First-principles data

| formula | space group | case | method | remark | result | measured |
|---|---|---|---|---|---|---|
| CuSiO3 | Ibam | - | PBE+D4+U | - | magnetic moment 0.20 μB per atom | - |
| Mn2NCl | P-4m2 | - | SCAN | - | magnetic moment 1.58 μB per atom | - |
| ScGa4Al3N8 | Pm | -3% [100] uniaxial strain, lateral dimensions fixed | PET-OMat-S (machine-learned potential) | - | energy relative to the unstrained cell 10.29 meV/atom; uniaxial stress, positive in tension -9.558 GPa | - |
| PbBi | Fm-3m | - | WC | doubtful: the k-mesh, or the interpolation on it, may be too coarse | density of states within about 0.2 eV of the Fermi level 0.707 states/eV per atom; mean Fermi velocity 13.08 10⁵ m/s | - |
| TiSSe | - | sheet | optB88-vdW | doubtful | work function 5.65 eV | - |
| ordered Ta0.25Nb0.75S2 | P2/m | - | vdW-DF-C09 | - | density of states within about 0.4 eV of the Fermi level 0.484 states/eV per atom | - |
| LiAgAuSn | F-43m | - | PET-OMat-S (machine-learned potential) | - | lowest optical phonon at the zone centre (negative if imaginary) 92.14 cm⁻¹ | - |
| AuInCl4 | C2/m | - | LAK | doubtful: it includes the strain energy of another functional's geometry | formation energy -1.03 eV per atom | - |
| SnHfSiO6 | P2 | uniaxial strain ε = +2% along [010] | HSE06@PBE | - | theoretical band gap 5.22 eV | - |
| Ca2NCl | R-3m | uniaxial strain ε = -3% along [0001] | DFT-PBEsol | - | static dielectric constant 13.1 | - |
| Ti12Pb2TlSn | P-6m2 | - | DFT-PBE | - | density of states within about 0.4 eV of the Fermi level 1.228 states/eV per atom | - |
| Hf2ZrTiSi4 | Pm | - | PET-OMAD-S (machine-learned potential) | - | formation energy -0.91 eV per atom | - |
| Ga4PAsSb2 | P1 | P1 order with 58% unlike pairs | SevenNet-l3i5 (machine-learned potential) | - | formation energy -0.23 eV per atom | - |
| PbZnS2 | R3m | - | DFT-PBE | - | electron effective mass 0.53 electron masses | - |
| SnGe7Te8 | Cm | - | rVV10 | - | volume 30.0 Å³ per atom | - |
| Si2CGe | Cm | +2.4% [100] uniaxial strain, lateral dimensions fixed | DFT-PBEsol | doubtful | energy relative to the unstrained cell 6.167 meV/atom | - |
| Co4GeSi3 | P21 | at 7.5 GPa | DFT-PBE | - | lattice constant a 6.249 Å; lattice constant b 4.432 Å; lattice constant c 6.285 Å; density 7.491 g/cm³; mean distance to the nearest neighbour 2.312 Å; shortest distance from Co to its first shell of neighbours 2.293 Å | - |
| MnFe2Ni9 | P4/mmm | - | SevenNet-l3i5 (machine-learned potential) | without LO-TO splitting | highest zone-center phonon 273 cm⁻¹ | - |
| TiO2 | P42/mnm | same cell size and shape as HfO2 | PBEsol0 | - | theoretical band gap 3.62 eV | unstrained TiO2 (rutile, P42/mnm): band gap 3.02 eV (indirect) |
| Cu2ScAlO4 | P-3m1 | - | revPBE | - | volume 12.0 Å³ per atom | - |
| YTaO4 | I-4m2 | - | DFT-PBE | - | formation energy -3.23 eV per atom | YTaO4 (M' monoclinic, P2/c): formation enthalpy -2067 kJ/mol (powder, 298 K, oxide melt solution calorimetry with literature oxide enthalpies) |
| Cs2PtC2 | P-3m1 | - | TPSS | - | theoretical band gap 1.26 eV | - |
| TiCoAgAl | P4mm | -2.4% equibiaxial strain in (001) | DFT-PBE | - | density of states within about 0.2 eV of the Fermi level 0.902 states/eV per atom; energy relative to the unstrained cell 5.925 meV/atom; mean in-plane stress, positive in tension -3.030 GPa | - |
| h-MgO | - | starting from the P63/mmc structure | DFT (LDA) | without LO-TO splitting | highest zone-center phonon 558 cm⁻¹ | MgO (rocksalt, Fm-3m): highest zone-centre phonon 396 cm⁻¹ (single crystal, 300 K, infrared spectroscopic ellipsometry) |